We ran PBEsol on NbAu5 [No. 65] and found that its V/N is 17.1 Å³/atom.
We ran PET-MAD-S 1.6 (machine-learned potential) on Nb3B4 [No. 71] (under biaxial strain of +0.8% in the (010) plane) and found that its V/N is 10.6 Å³/atom. In experiments on unstrained Nb3B4 (Immm), the volume is 10.97 Å³/atom (diffraction).